First-principles data

r²SCAN run on Al₇Pt₂Ti (#139) finished: volume per atom = 16.6 Å³ per atom
r²SCAN run on BaO₅PdTb₂ (#127) finished: volume per atom = 14.0 Å³ per atom [observed: volume = 14.06 Å³/atom (diffraction)]
r²SCAN run on AsNbRu (#216) finished: volume per atom = 17.4 Å³ per atom
r²SCAN run on CsInF4 (Cmcm) finished: volume per atom = 20.2 Å³ per atom